Computed values

Ta3ZrMg5 (#5); DFT (r2SCAN); lattice constant a 10.81 Å; lattice constant b 10.20 Å; lattice constant c 3.556 Å; density 6.774 g/cm³; mean distance to the nearest neighbour 2.861 Å
OF2 (Pnma); r2SCAN+D3(BJ) (remark: doubtful); lattice constant a 9.578 Å; lattice constant b 3.086 Å; lattice constant c 5.309 Å; density 2.286 g/cm³; mean distance to the nearest neighbour 1.417 Å
C8H8BrNO2 (#4), at 4 gigapascals; r2SCAN+D3(BJ); lattice constant a 3.507 Å; lattice constant b 8.887 Å; lattice constant c 11.21 Å; density 2.224 g/cm³; mean distance to the nearest neighbour 1.181 Å; shortest distance from N to its first shell of neighbours 1.007 Å; vs measured: C8H8BrNO2 (P21): a = 3.985, b = 9.108, c = 12.141 Å (single crystal, 296 K, single-crystal X-ray diffraction, on the paper's own axes)
ordered Ta0.25Nb0.75As0.5P0.5 (#5), +4.5% (001) biaxial strain; DFT (r2SCAN); lattice constant a 5.014 Å; lattice constant b 12.13 Å; lattice constant c 4.710 Å; density 7.787 g/cm³; mean distance to the nearest neighbour 2.568 Å; shortest distance from P to its first shell of neighbours 2.545 Å